Computed values

Calculations on orthorhombic Ge2 Hf3 Si2 Ti1 (No. 69) with GGA-PBE (remark: doubtful: the cell and its end members may not have kept one structure) yield an energy of mixing from Ti2SiGe and Hf2SiGe in the Pmmm structure of 13.98 meV/atom.
Calculations on monoclinic Mo1 S2 Te2 W1 (No. 8) with PET-OMAD-S+D3(BJ) (machine-learned potential) yield a volume of 19.3 Å³/atom.
With GGA-PBEsol, we obtain for tetragonal intermetallic Mg₂Al₅ (No. 139) a density of states within about 0.4 eV of the Fermi level of 0.376 states/eV per atom.
Calculations on monoclinic Al2 As4 In3 P1 (No. 8) with GGA-PBEsol yield a lattice constant a of 7.203 Å, a lattice constant b of 4.158 Å and a lattice constant c of 17.17 Å.
Calculations on monoclinic ordered In₀.₅Ga₀.₅Se (No. 6) with PBE+D3(BJ) yield a volume of 26.7 Å³/atom.
With GGA-PBE, we obtain for tetragonal intermetallic TiCu₂Al (No. 99) a lowest optical phonon at the zone centre (negative if imaginary) of 170.3 cm⁻¹.
Calculations on trigonal cesium scandium tungsten oxide CsScW₂O₈ (No. 164) with DFT-LDA (remark: doubtful: it includes the strain energy of another functional's geometry) yield a formation energy of -2.78 eV/atom.
With GGA-PBEsol, we obtain for the (101) facet of tetragonal bismuth oxyselenide (Bi₂O₂Se) (No. 139) (7.4 Å thick film) an electron affinity of 3.08 eV.
With r²SCAN, we obtain for P at a substitutional site (P(Ge)) in germanium (Ge) (substituted fraction x = 1/54) (remark: doubtful: it includes the strain energy of another functional's geometry) a substitution energy of 0.37 eV.
With rVV10, we obtain for a neutral Se interstitial (Seᵢ) in hexagonal Se2 Te2 V1 W1 (No. 187) (pure-element reservoirs, 24-atom supercell) a formation energy of 1.86 eV.
With HSE06@PBE, we obtain for monoclinic S1 Te2 Zn3(010) (No. 8) (18.9 Å thick film) a computed band gap of 1.92 eV.
Calculations on the (001) surface of SnS2 (Fd-3m) (10.4 Å film) with r²SCAN yield an ionization energy of 6.21 eV. When SnS2 (2H polytype, hexagonal layered, P-3m1) is measured, the ionisation energy is 6.44 eV (single crystal, (001) face, 300 K, XPS valence band and secondary electron cut-off).